Compound, Symmetry, Case, Method, Remark, Result, expt.
ordered Hf0.25Zr0.25Ti0.5O2, "P-42m, no. 111", -, DFT-r2SCAN, -, median optical transition energy 6.813 eV, -
MoP2, C2/m, -, optB86b-vdW, doubtful: it includes the strain energy of another functional's geometry, heat of formation -0.5 eV atom⁻¹, -
F6PtTl2, "P-3m1, no. 164", under uniaxial strain of +1.5% in the [1-100] direction, DFT-PBEsol, -, V/N 16 A^3/atom, -
Ba2In2O5 (barium indate), "Ima2, no. 46", under uniaxial strain of +1% in the [010] direction, r²SCAN+D3(BJ), doubtful, directional harmonic mean hole mass ⟨1/m_h*⟩⁻¹ 0.739 mₑ, -
CuF6Sn, "P-31c, no. 163", -, SevenNet-l3i5 (machine-learned potential), -, heat of formation -2.1 eV atom⁻¹, -
C5NbSi3Ta, "P3m1, no. 156", -, DFT (LDA), doubtful: it includes the strain energy of another functional's geometry, heat of formation 0.0 eV atom⁻¹, -
thortveitite (scandium disilicate), -, under an applied pressure of 10 GPa, rigid-ion Morse (force field), -, V/N 11 A^3/atom, Sc2Si2O7 (C2/m) at ambient pressure: volume = 11.47 Å³/atom (diffraction)
Pt4W, "I4/m, no. 87", -, DFT (LDA), doubtful: it includes the strain energy of another functional's geometry, heat of formation -0.3 eV atom⁻¹, -
CdRh7, "Fm-3m, no. 225", -, DFT-HSE06, -, electronic DOS in a window of about ±0.2 eV centered on the Fermi energy 0.584 states/eV per atom, -
GeNi2S4, "Fd-3m, no. 227", "(001) biaxial strain, ε = -1.5%", r²SCAN+SOC, -, V/N 17 A^3/atom, -
Al5Ni4Ta, "P4/mmm, no. 123", -, DFT (LDA), -, calculated energy band gap 0.0 eV, -
C2GaNb4Sb, "P-6m2, no. 187", under an applied pressure of 3 GPa, PET-OMat-S (machine-learned potential), -, V/N 15 A^3/atom, -